We ran r2SCAN+D4 on AgAlSeTe (I212121) (remark: doubtful: it includes the strain energy of another functional's geometry) and found that its formation energy from the elements is -0.55 eV per atom.

When Hg2Ge2P3As (C2, #5) is calculated with PET-MAD-S 1.6 (machine-learned potential), the formation energy from the elements is -0.01 eV per atom.

When scheelite-type SrMoO4 (I41/a) is calculated with vdW-DF-cx (remark: doubtful: it includes the strain energy of another functional's geometry), the formation energy from the elements is -2.78 eV per atom. When it is measured, the formation enthalpy is -1549 kJ/mol, or -2.676 eV/atom (298 K, Kubaschewski's thermochemical tables).

We ran LDA on Hg4S3Te (Pmn21, #31) (remark: doubtful: it includes the strain energy of another functional's geometry) and found that its formation energy from the elements is -0.19 eV per atom.